GeLi2PbS4 (space group No. 121) | r²SCAN+rVV10 | V/N: 20.6 Å³/atom
CdGaSbSe (space group R3m) | r²SCAN+rVV10 | V/N: 28.4 Å³/atom
In2Se5Y2 (space group No. 156) | r²SCAN+rVV10 | V/N: 27.7 Å³/atom
AgIn3Sb2Se2 (space group No. 115) | r²SCAN+rVV10 | V/N: 31.1 Å³/atom
Sc5Si2Te (space group No. 140) | r²SCAN+rVV10 | V/N: 20.5 Å³/atom
N4Ti2Zr (space group No. 63) | r2SCAN | V/N: 10.4 Å³/atom
AgAsMoO6 (space group No. 19) | r2SCAN | V/N: 13.7 Å³/atom
Na3GaS3 (space group P21/c) | r2SCAN | V/N: 22.4 Å³/atom
As2O7Zn2 (space group No. 12) | r2SCAN | V/N: 11.9 Å³/atom [observed: As2O7Zn2 (C2/c): volume 12.13 Å³/atom (240 K, diffraction)]
AlNbO6Sr2 (space group No. 225), no spin | r2SCAN | V/N: 11.8 Å³/atom
AlFe6Ga2 (space group No. 164) | r2SCAN | V/N: 12.4 Å³/atom
LiO6Pb3 (space group No. 146) | vdW-DF-cx | V/N: 13.9 Å³/atom
Cu17Y2 (space group No. 166) | r2SCAN | V/N: 13.4 Å³/atom
BaLi2S4Si (space group No. 121) | r²SCAN+rVV10 | V/N: 21.7 Å³/atom
GeIr (space group No. 62) | r2SCAN | V/N: 15.7 Å³/atom [observed: volume 15.37 Å³/atom (diffraction)]
CaPd6Sn4 (space group R-3m) | r²SCAN+rVV10 | V/N: 18.4 Å³/atom
Bi3Pt2Sb (space group No. 6) | r²SCAN+rVV10 | V/N: 25.7 Å³/atom
Pb3Sr (space group No. 221) | r2SCAN | V/N: 31.3 Å³/atom [observed: Pb3Sr (P4/mmm): volume 30.84 Å³/atom (diffraction)]
NOTi2 (space group No. 166) | r2SCAN | V/N: 9.7 Å³/atom
Ag2GeMgO4 (space group No. 82) | HSE06 | V/N: 13.9 Å³/atom
Ca3Ga3O14Si2Ta (space group No. 150) | r2SCAN | V/N: 12.3 Å³/atom [observed: volume 12.35 Å³/atom (diffraction)]
Ag2FeSe4Si (space group No. 31) | r2SCAN | V/N: 24.1 Å³/atom
Sm2Pd4Ga3 (space group Cmce) | r2SCAN | V/N: 18.3 Å³/atom
rutile O2Pd | r2SCAN | V/N: 10.7 Å³/atom